| Crystal | Space group | System | Theory | Remark | Result | experiment |
|---|---|---|---|---|---|---|
| Co1 Cu3 Pt4 | No. 156 | - | DFT (PBEsol) | - | formation energy from the elements -0.1 eV atom⁻¹ | - |
| Ir2Ga2Sn | P-3m1 | - | HSE12 | - | average volume per atom 17 A^3/atom | - |
| Hf1 S8 Sn1 V2 | No. 10 | at the lattice parameters of TiV₂SnS₈ | HISS | - | magnetic moment 0.2 μ_B/atom | - |
| Br3 Cl2 Ge1 I1 Rb2 | No. 8 | ordered, space group Cm, 60% unlike pairs | hybrid DFT (HSE06) | - | strong-absorption onset (α = 10 μm⁻¹) 2.327 eV; power reflection coefficient at 589 nm 14.81 %; n at 589 nm 2.230; extinction coefficient at 589 nm 0.193; n at 193 nm 2.494; extinction coefficient at 193 nm 1.028 | - |
| Cr2B | I4/mcm | +1% uniaxial strain along [001] | hybrid DFT (HSE06) | - | calculated band gap 0.0 eV | unstrained Cr2B (tetragonal, I4/mcm): band gap = 0 eV (metallic, no gap) |
| Cd3 Mg4 S1 Se6 | No. 8 | - | PET-MAD-S 1.6 (machine-learned potential) | - | shear modulus (VRH average) 17.18 GPa; Hill-averaged Young's modulus 46.17 GPa; Poisson's ratio ν_H in the Hill approximation 0.344; v_L (polycrystal) 4.163 km/s; transverse sound velocity v_t of the polycrystalline aggregate 2.032 km/s; θ_D from the mean sound velocity 227.1 K | - |
| Ge2 Ni1 Ru1 Sm1 | No. 119 | under 3 GPa pressure | DFT (PBEsol) | - | magnetic moment 1.2 μ_B/atom | - |
| Cu1 N2 O8 Sr2 | No. 12 | - | AM05 | doubtful: it includes the strain energy of another functional's geometry | formation energy from the elements -1.2 eV atom⁻¹ | - |
| Bi2 C15 O15 W3 | No. 2 | under 1 GPa pressure | vdW-DF3-opt2 | doubtful: the cell isn't fully relaxed | average volume per atom 16 A^3/atom | Bi2 C15 O15 W3 (P-1) at ambient pressure: volume = 17.61 Å³/atom (diffraction) |
| Re1 Te2 | No. 205 | - | rev-vdW-DF2 | - | average volume per atom 23 A^3/atom | - |
| Br4 K2 Ni1 | No. 139 | - | DFT (r2SCAN) | - | ρ 3.541 g/cm³; avg. NN distance r_NN 2.769 angstrom; lattice parameter a 5.145 angstrom; c-axis lattice parameter 16.18 angstrom; mean distance between the Br site and its first-shell neighbors 2.568 angstrom | - |
| Nb2NiBi | P21/m | - | DFT (r2SCAN) | - | electronic DOS in a window of about ±0.2 eV centered on the Fermi energy 0.810 states/eV per atom; shear modulus (VRH average) 34.23 GPa; Hill-averaged Young's modulus 95.05 GPa; Poisson's ratio ν_H in the Hill approximation 0.388; v_L (polycrystal) 4.269 km/s; transverse sound velocity v_t of the polycrystalline aggregate 1.824 km/s | - |
| Cr1 Ir6 Ru2 | No. 12 | (001) plane strained biaxially by +0.8% | MACE-MPA-0 (machine-learned potential) | - | strain energy per atom 4.121 meV/atom; average of the two in-plane principal stresses (tension taken as positive) 5.752 GPa | - |
| Al4 Ga1 Pt1 | No. 123 | - | hybrid DFT (HSE06) | - | formation energy from the elements -0.6 eV atom⁻¹ | - |
| As1 In2 Ni3 | No. 166 | - | DFT (PBEsol) | - | electronic DOS in a window of about ±0.2 eV centered on the Fermi energy 0.477 states/eV per atom | - |
| In1 N5 Sc4 | No. 87 | (001) plane strained biaxially by -1.5% | PBE0 | - | calculated band gap 2.7 eV | - |
| C4 Ga4 Si1 | No. 186 | - | TASK | - | m_e* 0.28 mₑ | - |
| Ca1 Cd3 O6 Sn2 | No. 99 | at the lattice parameters of CaSn₂Zn₃O₆ | r2SCAN+D3(BJ) | - | electronic DOS in a window of about ±0.4 eV centered on the Fermi energy 0.265 states/eV per atom | - |
| Mo2 Se1 Te7 W2 | No. 156 | - | rev-vdW-DF2 | - | m_e* 0.81 mₑ | - |
| As3 Be4 K1 | No. 123 | - | PET-OMAD-S (machine-learned potential) | - | average volume per atom 17 A^3/atom | - |
| Mg2 S1 Se1 Te3 Zn3 | No. 20 | - | r2SCAN+D4 | - | m_e* 0.18 mₑ | - |
| Au2 Ni1 | No. 65 | - | DFT (PBEsol) | doubtful: two programs disagree under PBEsol | electronic DOS in a window of about ±0.2 eV centered on the Fermi energy 0.978 states/eV per atom | - |
| Ge3 Ti4 V1 | No. 140 | +1.2% uniaxial deformation along [110] | DFT (PBEsol) | - | average volume per atom 15 A^3/atom | - |
| Bi3 In1 S6 | No. 160 | under 0.5 GPa pressure | r2SCAN+D3(BJ) | - | (V − V_0)/V_0 -1.451 % | - |